DFT results

[LDA] rock-salt hafnium nitride (space group Fm-3m, no. 225), pressure: 12 GPa: average volume per atom = 10.8 Å³/atom; vs measured: HfN (Fm-3m) at ambient pressure: volume 11.53 Å³/atom (diffraction)
[vdW-DF-cx] LiTlGe (space group F-43m, no. 216): average volume per atom = 23.0 Å³/atom
[PBEsol] WRu2Al (space group Fm-3m, no. 225): average volume per atom = 14.0 Å³/atom
[CHGNet 0.3.0 (machine-learned potential)] rutile SnO2 (space group P42/mnm): average volume per atom = 12.6 Å³/atom; vs measured: volume 11.97 Å³/atom (diffraction)
[Stillinger-Weber (force field)] zinc-blende ZnSe (space group F-43m), +1.5% biaxial strain in the (001) plane: average volume per atom = 23.1 Å³/atom; vs measured: unstrained ZnSe (F-43m): volume 22.55 Å³/atom (diffraction)
[non-SCC DFTB (tight binding)] C (space group Fd-3m), at 15 GPa: average volume per atom = 5.5 Å³/atom; vs measured: C (Fd-3m) at ambient pressure: volume 5.67 Å³/atom (diffraction)
[PET-OMAD-S (machine-learned potential)] IrRh3 (space group Pm-3m, no. 221): average volume per atom = 13.6 Å³/atom
[PBEsol] ordered InSb0.25P0.75 (space group P-43m, no. 215): average volume per atom = 27.6 Å³/atom
[PET-OMAD-S+D3(BJ) (machine-learned potential)] ZnTe (space group F-43m), +3% uniaxial strain along [111]: average volume per atom = 27.4 Å³/atom; vs measured: unstrained ZnTe (F-43m): volume 28.08 Å³/atom (diffraction)
[GFN1-xTB (tight binding)] wurtzite InN (space group P63mc), +4.5% biaxial strain in the (0001) plane: average volume per atom = 18.4 Å³/atom; vs measured: unstrained InN (P63mc): volume 15.39 Å³/atom (diffraction)
[optB88-vdW] alpha-calcium, pressure: 2 GPa: average volume per atom = 36.6 Å³/atom; vs measured: Ca (Fm-3m) at ambient pressure: volume 43.63 Å³/atom (299 K, diffraction)
[PET-OMAD-S (machine-learned potential)] B20 PtAl (space group P213), at 5 GPa: average volume per atom = 14.0 Å³/atom
[PET-OMAD-S (machine-learned potential)] D022 NbPd3 (space group I4/mmm, no. 139): average volume per atom = 15.0 Å³/atom; vs measured: volume 15.01 Å³/atom (diffraction)
[MACE-MPA-0 (machine-learned potential)] body-centered cubic rubidium, ε_biax = +1.6% in the (111) plane: average volume per atom = 89.5 Å³/atom; vs measured: unstrained Rb (Im-3m): volume 87.10 Å³/atom (5 K, diffraction)
[PBEsol+D3] calcium carbide-I, +3% axial strain in the [110] direction: average volume per atom = 15.7 Å³/atom; vs measured: unstrained CaC2 (P-1): volume 16.32 Å³/atom (diffraction)
[PBEsol] SrCaFe4As4 (space group Cmmm): average volume per atom = 16.5 Å³/atom
[PBE] Sr3NBi (space group Pm-3m): average volume per atom = 29.1 Å³/atom
[AM05] CaPd2P2 (space group Fmmm): average volume per atom = 16.3 Å³/atom
[PET-OMat-S+D3(BJ) (machine-learned potential)] GeSSe (space group P3m1), -1% uniaxial strain along [0001]: average volume per atom = 21.1 Å³/atom
[SevenNet-0 (machine-learned potential)] WMoCSi (space group Pmm2, no. 25) (remark: doubtful: it relaxed to a cell whose proportions differ from the given one's by over 8%): average volume per atom = 13.2 Å³/atom
[PBE] L10 AuCu, pressure: 9 GPa: average volume per atom = 14.2 Å³/atom; vs measured: AuCu (P4/mmm) at ambient pressure: volume 14.39 Å³/atom (diffraction)
[r2SCAN] ordered W0.5Mo0.5N (space group P-6m2, no. 187): average volume per atom = 10.0 Å³/atom
[PBEsol] cubic antiperovskite MgCNi3, pressure: 6 GPa: average volume per atom = 10.4 Å³/atom
[r2SCAN] TiNiGe half-Heusler: average volume per atom = 14.8 Å³/atom
[Stillinger-Weber (force field)] zinc-blende CdTe (space group F-43m), +1.6% uniaxial strain along [110]: average volume per atom = 34.7 Å³/atom; vs measured: unstrained CdTe (F-43m): volume 34.01 Å³/atom (diffraction)
[PET-OMAD-S (machine-learned potential)] NaCl-type sodium iodide: average volume per atom = 32.9 Å³/atom; vs measured: volume 33.90 Å³/atom (diffraction)
[r2SCAN] cuprous oxide (space group Pn-3m, no. 224): average volume per atom = 12.9 Å³/atom; vs measured: volume 12.96 Å³/atom (diffraction)
[EAM (force field)] B2 cobalt aluminide, ε_biax = +1.5% in the (111) plane: average volume per atom = 13.3 Å³/atom
[PET-OMAD-S (machine-learned potential)] AlB2-type titanium diboride, pressure: 2.5 GPa: average volume per atom = 8.3 Å³/atom; vs measured: TiB2 (P6/mmm) at ambient pressure: volume 8.59 Å³/atom (diffraction)
[PBEsol] NaNCO (space group R3m, no. 160): average volume per atom = 14.2 Å³/atom; vs measured: volume 13.93 Å³/atom (diffraction)
[PET-OMat-S (machine-learned potential)] MgCu2-type ZrW2: average volume per atom = 18.8 Å³/atom; vs measured: volume 18.36 Å³/atom (diffraction)
[PET-OMAD-S (machine-learned potential)] antifluorite lithium sulfide: average volume per atom = 15.0 Å³/atom; vs measured: volume 15.62 Å³/atom (diffraction)